Computed values

At the HSE06 level, AuGaTe₂ [Ibam, #72] shows a theoretical band gap Eg of 1.22 eV.

At the HSE06 level, Mg₃H₄O [R3̄m, #166] shows a theoretical band gap Eg of 4.74 eV.

According to HSE06, Na2Si2O5 [P21/c] has a theoretical band gap Eg of 6.38 eV.

At the r²SCAN+U level, BaNiO3 [Pnma] shows a theoretical band gap Eg of 1.98 eV.

According to r²SCAN+rVV10, TiP₂O₆S [Fdd2, #43] has a theoretical band gap Eg of 2.54 eV.

According to r²SCAN+rVV10, Na2InAlTe4 [Pc] has a theoretical band gap Eg of 2.26 eV.

At the HSE06 level, LiCuAsP₃ [P2₁, #4] shows a theoretical band gap Eg of 1.52 eV.

At the r²SCAN level, SrFe2Si2 [I4/mmm] shows a theoretical band gap Eg of 0.00 eV.

At the an optimally tuned hybrid with spin-orbit coupling level, Sr2Br3F13 [P-1] shows a theoretical band gap Eg of 9.28 eV.

According to HSE06, ThCu₂P₂ [P3̄m1, #164] has a theoretical band gap Eg of 0.35 eV.

At the r²SCAN+U level, La₈Cu₇O₁₉ [C2/c, #15] shows a theoretical band gap Eg of 1.16 eV.

At the HSE06 level, SiO(SeO₃) [P2₁, #4] shows a theoretical band gap Eg of 5.85 eV.

At the G0W0 with spin-orbit coupling level, 2H-ZnS shows a theoretical band gap Eg of 3.75 eV. In experiments on it, the band gap is 3.91 eV (2H, 2 K, gap at Gamma).

At the HSE06 level, YScTe₂Se₂ [C2/c, #15] shows a theoretical band gap Eg of 1.14 eV.

According to r²SCAN, HfTa₃Ge₄As₃Se [P4mm, #99] has a theoretical band gap Eg of 0.00 eV.

At the DD-r²SCANH level, (NO)(PF₆) [P1, #1] shows a theoretical band gap Eg of 8.66 eV.

At the HSE06 level, Ga₄SnO₇ [Pmn2₁, #31] shows a theoretical band gap Eg of 3.89 eV.

At the r²SCANh level, Zn₃ZrTi₂N₆ [Cmc2₁, #36] shows a theoretical band gap Eg of 2.27 eV.

According to HSE06, CuAlS₂ [Pna2₁, #33] has a theoretical band gap Eg of 3.30 eV. As measured, CuAlS2 (I-42d) has a band gap of 3.58 eV (single crystal, A exciton series limit, low temperature, exciton reflectivity).

At the r²SCAN+rVV10 level, Sb₄SeS₆ [P2, #3] shows a theoretical band gap Eg of 0.88 eV.

According to HSE06, Bi₆IrO₁₂ [R3̄, #148] has a theoretical band gap Eg of 1.48 eV.

According to DD-r²SCANH, Sc₆Ti₂O₁₃ [Amm2, #38] has a theoretical band gap Eg of 6.06 eV.

According to r²SCAN+rVV10, CdZnSeS [P3m1] has a theoretical band gap Eg of 1.25 eV. When Cd0.5Zn0.5S0.5Se0.5 (wurtzite, P63mc) is measured, the band gap is 2.45 eV (film, 300 K, optical transmission).

According to HSE06, TlF₃ [R3̄c, #167] has a theoretical band gap Eg of 3.52 eV.